Calculated properties

At the HSE06 hybrid DFT level, monoclinic CuAlF6 [C2/m] shows a theoretical energy gap of 3.37 eV.
According to HSE06 hybrid DFT, triclinic LiSc2Ti2N5 [P-1] has a theoretical energy gap of 1.46 eV.
At the HSE06 hybrid DFT level, monoclinic SrLa2Ga2ZrN6 [Cc] shows a theoretical energy gap of 3.00 eV.
At the r²SCAN+rVV10 level, monoclinic Cs2GaTaSe4S [P21] shows a theoretical energy gap of 0.52 eV.
At the r²SCAN+U+rVV10 level, trigonal NiTc2O8 [P-3m1] shows a theoretical energy gap of 3.36 eV.
According to HSE06 hybrid DFT, SrCuN [Pnma] has a theoretical energy gap of 1.15 eV.
In the lab, Cd5ZnO6 (alloy, Fm-3m) shows an optical gap of 2.88 eV (film, optical absorption). According to HSE06 hybrid DFT, monoclinic Cd5ZnO6 [C2/m] has a theoretical energy gap of 1.02 eV.
At the optB86b-vdW level, orthorhombic CsLiO [Pnma] shows a theoretical energy gap of 2.42 eV.
At the HSE06 hybrid DFT level, trigonal Ba2ZrNbO6 [P-3] shows a theoretical energy gap of 1.58 eV.
At the HSE06 hybrid DFT level, monoclinic Sc7ZrV7O29(CO3) [Cm] shows a theoretical energy gap of 3.77 eV.
At the r2SCAN meta-GGA level, rhombohedral CoNi6N [R-3] shows a theoretical energy gap of 0.00 eV.
According to DD-r²SCANH with spin-orbit coupling, rhombohedral Na3CuSe2 [R-3c] has a theoretical energy gap of 3.75 eV.
In experiments on Sr2MoO4 (I4/mmm), the band gap is 0 eV (a metal, no gap). At the r2SCAN meta-GGA level, layered perovskite Sr2MoO4 [I4/mmm] shows a theoretical energy gap of 0.00 eV.
At the r2SCAN meta-GGA level, monoclinic Y4MnS7 [Cm] shows a theoretical energy gap of 1.13 eV.
At the r2SCAN meta-GGA level, BaPtO3 [Pnma] shows a theoretical energy gap of 2.35 eV.
At the r²SCAN+rVV10 level, rhombohedral KSr7Bi3Te3 [R3] shows a theoretical energy gap of 1.57 eV.
Measurements on TiSnO3 (R-3) find a band gap of 1.82 eV (powder, diffuse reflectance). According to HSE06 hybrid DFT, rhombohedral TiSnO3 [R3m] has a theoretical energy gap of 2.66 eV.
According to HSE06 hybrid DFT, orthorhombic Rb2BeSe2 [Ibam] has a theoretical energy gap of 3.48 eV.
According to r2SCAN meta-GGA, CsHfReN4 [R-3m] has a theoretical energy gap of 2.20 eV.
According to HSE06 hybrid DFT, triclinic Si31P2Se31S32 [P1] has a theoretical energy gap of 1.40 eV.
When CsVO3 (Pbcm) is measured, the optical gap is 3.37 eV (powder, indirect transition, Tauc plot). According to r²SCAN+rVV10, orthorhombic CsVO3 (cesium metavanadate) [Pbcm] has a theoretical energy gap of 3.48 eV.
At the r2SCAN meta-GGA level, cubic AcRhGe3 [Pm-3n] shows a theoretical energy gap of 0.00 eV.
At the HSEsol level, tetragonal SrCaZrTiN4 [P4mm] shows a theoretical energy gap of 1.96 eV.
According to r2SCAN meta-GGA, hexagonal Nb3AlC2 [P63/mmc] has a theoretical energy gap of 0.00 eV.
According to HSE06 hybrid DFT, orthorhombic KCdF3 (potassium cadmium fluoride) [Pnma] has a theoretical energy gap of 6.14 eV.
According to HSE06 hybrid DFT, orthorhombic CsCu2PS4 [Pmn21] has a theoretical energy gap of 2.65 eV.
At the r²SCANh level, CuZn23Mo7TcN32 [P1] shows a theoretical energy gap of 1.69 eV.
In experiments on Tl2InGaTe4 (alloy, I4/mcm), the band gap is 0.88 eV (photocurrent spectrum). At the r²SCAN+rVV10 level, tetragonal Tl2InGaTe4 [I-42m] shows a theoretical energy gap of 0.69 eV.
According to r2SCAN meta-GGA, trigonal Hg4Ti8N7 [P-3m1] has a theoretical energy gap of 0.00 eV.
Experiment gives Ta2O5 (phase not stated) a band gap of 4.1 eV (approximate value). At the HSE06 hybrid DFT level, orthorhombic Ta2O5 (tantalum pentoxide) [Pnma] shows a theoretical energy gap of 4.61 eV.
According to r2SCAN meta-GGA, cubic ScMgPt2 [Fm-3m] has a theoretical energy gap of 0.00 eV.
According to HSE06 hybrid DFT, Ba3Pb2O7 [P42/mnm] has a theoretical energy gap of 1.42 eV.